First-principles data

DFT-LDA predicts that LiAsH6 (No. 148) has a formation enthalpy of 0.13 eV per atom. MS2 gives M'-yttrium tantalate (remark: doubtful: it includes the strain energy of another functional's geometry) a formation enthalpy of -3.32 eV per atom. As measured, it has a formation enthalpy of -2067 kJ/mol (M' monoclinic, powder, 298 K, oxide melt solution calorimetry with literature oxide enthalpies). DFT (PBEsol) predicts that Ti4V2CN (No. 164) has a formation enthalpy of -0.62 eV per atom. DFT (PBEsol) gives Ti3CN2 (No. 139) a formation enthalpy of -1.62 eV per atom. DFT-LDA predicts that NbRe2 (No. 164) has a formation enthalpy of 0.01 eV per atom. r²SCAN+rVV10 gives B2NAs (No. 115) a formation enthalpy of -0.01 eV per atom. PET-OMAD-S (machine-learned potential) predicts that In4Sb3As (P-43m) has a formation enthalpy of -0.09 eV per atom. DFT (r2SCAN) predicts that NiCuAl (No. 107) (remark: doubtful: it includes the strain energy of another functional's geometry) has a formation enthalpy of -0.35 eV per atom. DFT-LDA predicts that MgHg2S3 (No. 119) (remark: doubtful: it includes the strain energy of another functional's geometry) has a formation enthalpy of -0.69 eV per atom. DFT-LDA predicts that ordered Sn0.5Si0.5O2 (No. 109) has a formation enthalpy of -2.45 eV per atom. DFT (r2SCAN) gives tetragonal lanthanum dicarbide (No. 139) a formation enthalpy of -0.41 eV per atom. In the lab, it shows a formation enthalpy of -17 kcal/mol, or -0.246 eV/atom (298 K). PET-OMat-S (machine-learned potential) predicts that CoAgAl3 (No. 156) has a formation enthalpy of -0.28 eV per atom. DFT (PBEsol) predicts that Si2CSn (No. 42) has a formation enthalpy of 0.40 eV per atom. DFT (PBEsol) predicts that YHf2B6 (R-3m) has a formation enthalpy of -0.92 eV per atom. DFT (PBEsol) gives Sr2PI (No. 166) a formation enthalpy of -1.52 eV per atom. revPBE+D3(BJ) gives ZnSiN2 (R3m) a formation enthalpy of -0.66 eV per atom.